First-principles data

Q: What does r2SCAN+SOC give for the BaCaGe (100) surface (Pnma) (slab thickness = 17.0 Å)?
A: The electron affinity χ is 3.65 eV.

Q: What does r2SCAN+D3(BJ) give for a freestanding sheet of Cu<sub>2</sub>ZrS<sub>3</sub>?
A: The electron affinity χ is 4.61 eV.

Task: estimate the r2SCAN result for the ordered Zr<sub>0.5</sub>Ti<sub>0.5</sub>O<sub>2</sub> (110) surface (I4<sub>1</sub>md) (slab thickness = 7.1 Å).
Answer: electron affinity χ 4.75 eV

Q: What does LDA give for a freestanding sheet of WTe<sub>2</sub>?
A: The electron affinity χ is 4.02 eV.

Task: estimate the PBEsol result for the MgTl<sub>2</sub>Cl<sub>4</sub> (010) surface (C2/m) (slab thickness = 9.5 Å).
Answer: electron affinity χ 3.06 eV

Q: What does PBEsol give for the In<sub>3</sub>PAs<sub>2</sub> (100) surface (Imm2) (slab thickness = 4.3 Å)?
A: The electron affinity χ is 3.62 eV.

Task: estimate the mBEEF result for the (100) surface of InAl2P2Sb (I-4m2) (6.2 Å film).
Answer: electron affinity χ 4.94 eV

Q: What does OFR2 give for a freestanding sheet of MoTe<sub>2</sub> (P-6m2) (4L)?
A: The electron affinity χ is 3.85 eV.
Experiment gives MoTe2 (P63/mmc) an electron affinity of 4.14 eV (film, 5.6 nm, UPS valence edge combined with the Tauc gap).